Calculated properties

- monoclinic ordered Mg0.5Zn0.5P2 (P21/c, No. 14): r2SCAN+rVV10 net spin moment 0.0 Bohr magnetons per atom
- rhombohedral Co3 Mn4 O8 (R-3m, No. 166): r2SCAN+U maximum local magnetic moment 4.22 Bohr magnetons, μ0M 0.36 T, FM stabilisation energy against the most favourable competing order -62 meV per magnetic atom
- cubic Cd1 Cl6 Cs2 Pd1 (Fm-3m, No. 225): r2SCAN+rVV10 net spin moment 0.0 Bohr magnetons per atom
- tetragonal Hg1 In2 Se4 (I-4, No. 82): HSE06 computed min. direct gap 1.46 eV [lab value: band gap 1.45 eV]